DFT results

LuScO3 (P3m1) (on the lattice of GdScO3) was studied in GGA-PBEsol, where its calculated minimum direct energy gap equals 3.746 eV.
CaZnO2 (P3m1) (-3% biaxial strain in the (11-20) plane) was studied in HSE, where its calculated minimum direct energy gap equals 3.281 eV.
MgHgSeTe (P3m1) (lattice fixed to that of CdHgSeTe) was studied in HSEsol, where its calculated minimum direct energy gap equals 0.591 eV.
Within HSE06@PBE, Y3AlN4 (Cmmm) is found to have a calculated minimum direct energy gap of 1.555 eV.
Within HSE, Sr2TiSnO6 (Fm-3m) is found to have a calculated minimum direct energy gap of 4.719 eV.
Within HSE06@PBE, a 2D sheet of gallium(II) sulfide (biaxially strained in plane by +1.2%) is found to have a calculated minimum direct energy gap of 2.927 eV.
BaAlGeH (P3m1) was studied in PBE0@PBE, where its calculated minimum direct energy gap equals 2.192 eV.
Within HSE06@PBE, InGaO3 (R-3) (-4.5% uniaxial strain along [11-20]) is found to have a calculated minimum direct energy gap of 3.076 eV. In experiments on unstrained InGaO3 (β-Ga2O3 type, C2/m), the band gap is 3.3 eV (approximate).
Within HSE06@PBE, InGaN2 (P3m1) is found to have a calculated minimum direct energy gap of 1.257 eV. In experiments on In0.5Ga0.5N (alloy, wurtzite, P63mc), the band gap is 1.75 eV (film, 295 K, optical absorption).
Within revPBE, MgCdZn4O6 (P3m1) is found to have a calculated minimum direct energy gap of 0.530 eV.
Ge3Si3N8 (P-6) (+1% biaxial strain in the (0001) plane) was studied in HSE06@PBE, where its calculated minimum direct energy gap equals 4.535 eV.
Cd2MgSe3 (P3m1) was studied in LDA (VWN), where its calculated minimum direct energy gap equals 0.820 eV.
Li2GeWO6 (P4/m) was studied in HSE, where its calculated minimum direct energy gap equals 3.566 eV.
CaTi2O5 (Cmcm) was studied in r²SCAN, where its calculated minimum direct energy gap equals 3.363 eV.
anatase-type zirconium dioxide (lattice fixed to that of SnO2) was studied in GGA-PBE, where its calculated minimum direct energy gap equals 4.030 eV. In the lab, unstrained ZrO2 (monoclinic, P21/c) shows a smallest direct gap of 5.3 eV (electron energy loss spectroscopy).
Within HSE06@PBE, Mg3Cd3Zn2O8 (Pmm2) (+3% biaxial strain in the (001) plane) is found to have a calculated minimum direct energy gap of 2.588 eV.
monoclinic potassium hexabromostannate (biaxially strained by -1.5% in the (001) plane, cell otherwise fixed) was studied in HSE06@PBE, where its calculated minimum direct energy gap equals 2.816 eV.
zinc blende cadmium sulphide was studied in HSE06@PBE, where its calculated minimum direct energy gap equals 2.018 eV. As measured, CdS (F-43m) has a band gap of 2.5 eV.
Ge2SSe (Pmn21) (-1.5% uniaxial strain along [100]) was studied in HSE06@PBE, where its calculated minimum direct energy gap equals 1.662 eV. When unstrained Ge2SSe (alloy, Pnma) is measured, the smallest direct gap is 1.38 eV (polarised absorption and photoreflectance).
Within GW (G0W0 from PBE), InGa3Se2S2 (P3m1) (biaxially strained by -2.25% in the (0001) plane, cell otherwise fixed) is found to have a calculated minimum direct energy gap of 2.296 eV.
Within GLLB-SC, PbBaZr2O6 (P4/mmm) is found to have a calculated minimum direct energy gap of 6.124 eV.
Within HSE06@PBE, GeSiO4 (P-421m) (biaxially strained by +2.4% in the (100) plane) is found to have a calculated minimum direct energy gap of 4.383 eV.
Within r²SCANh, lead tellurite (P21/m) is found to have a calculated minimum direct energy gap of 3.191 eV.
Within HSEsol, HfTiSn2O8 (I-42m) is found to have a calculated minimum direct energy gap of 4.011 eV.
Within HSE06@PBE, GaAlN2 (P3m1) (+2% [0001] uniaxial strain, lateral dimensions fixed) is found to have a calculated minimum direct energy gap of 3.848 eV.
Within GLLB-SC, Ba2ZrTiO6 (Amm2) (biaxially strained by +3% in the (001) plane, cell otherwise fixed) is found to have a calculated minimum direct energy gap of 5.337 eV.
Within GGA-PBE, rutile tin dioxide (biaxially strained by +2% in the (001) plane) is found to have a calculated minimum direct energy gap of 0.799 eV. Experimentally, unstrained SnO2 (P42/mnm) has a band gap of 3.62 eV (300 K).
zinc blende germanium carbide (F-43m) was studied in GW (G0W0 from PBE), where its calculated minimum direct energy gap equals 4.186 eV.
Within GGA-PBE, SnSiO4 (F-43m) (on the lattice of TiSiO4) is found to have a calculated minimum direct energy gap of 3.966 eV.
wurtzite zinc sulphide (P63mc) (biaxially strained by -1% in the (10-10) plane) was studied in HSE06@PBE, where its calculated minimum direct energy gap equals 3.259 eV. As measured, unstrained ZnS (2H, P63mc) has a band gap of 3.91 eV (2 K, gap at Gamma).
Within GLLB-SC, MgZn4O5 (Imm2) (+2.4% [010] uniaxial strain, lateral dimensions fixed) is found to have a calculated minimum direct energy gap of 2.788 eV. Experiment gives Zn0.8Mg0.2O (alloy, Fm-3m) a smallest direct gap of 4.73 eV (film, abstract says band gap).
moschelite (mercurous iodide) (+1.5% [100] uniaxial strain, lateral dimensions fixed) was studied in rev-vdW-DF2, where its calculated minimum direct energy gap equals 1.706 eV.